Computed values

PET-OMat-S (machine-learned potential) predicts that a substitutional Al impurity at the Co site in RuCo2NiSi8 (P4/mmm, tetragonal) (1 of 4 replaced) has an energy of substitution of 2.00 eV.
r2SCAN meta-GGA gives diniobium carbide (Nb2C) (Pnma, orthorhombic) a lattice parameter a of 10.96 Å, a length of lattice vector b of 3.094 Å and a cell parameter along the c axis of 4.975 Å.
HSE03 gives a substitutional Al impurity at the Si site in ordered Si0.25Ge0.75O2 (C2, monoclinic) (1 of 4 replaced) a calculated largest spacing between adjacent energy levels near the Fermi level of 4.587 eV, a calculated gap between the highest occupied and lowest unoccupied levels of 0.588 eV, a total spin moment per cell of 1 Bohr magnetons and a maximum local spin moment of 0.217 Bohr magnetons.
r2SCAN meta-GGA gives Sr6GaBiO2 (P4/mmm) a calculated band-gap energy of 0.00 eV.
DFT-LDA gives WMoO6 (Pm) (remark: doubtful) a direction-averaged hole mass m_h (harmonic mean) of 1.748 mₑ.
optB88-vdW gives a (11-20) slab of magnesium phosphide (Mg3P2) (P-3m1, trigonal) (12.4 Å thick) an E_vac − E_VBM of 4.57 eV.
DFT (PBEsol) gives a (010) slab of barium zinc fluoride (BaZnF4) (Cmc21, orthorhombic) (14.6 Å thick) an E_vac − E_CBM of 2.62 eV.
DFT (PBE) predicts that a neutral C vacancy in K2CaC2O6 (R-3m) (33-atom cell) has a total spin moment per cell of 2 Bohr magnetons and a maximum local spin moment of 0.516 Bohr magnetons.
DFT (PBE) gives a 2D form of HfTeS2 (P21/m, monoclinic) (layer number N = 1) (remark: doubtful) a D(E) averaged from about 0.2 eV below to about 0.2 eV above E_F of 0.119 states/eV per atom.
r2SCAN+rVV10 gives In2AlGaTe4 (P3m1) (remark: doubtful: it includes the strain energy of another functional's geometry) a mixing energy relative to InGaTe2 and InAlTe2 in the P-6m2 structure of -4.519 meV per atom.
DFT (PBE) gives tantala (Ta2O5) (Cmmm, orthorhombic) a calculated smallest valence-to-conduction band gap at the same k-point of 2.871 eV. Measurements on Ta2O5 (Amm2) find a band gap of 4.0 eV (powder, diffuse reflectance).
DFT (PBEsol) predicts that a neutral C vacancy (site 2 of 4) in SnSi5C4Ge2 (P1) (24-atom cell, from the pure elements) has a formation energy E_f of 1.51 eV.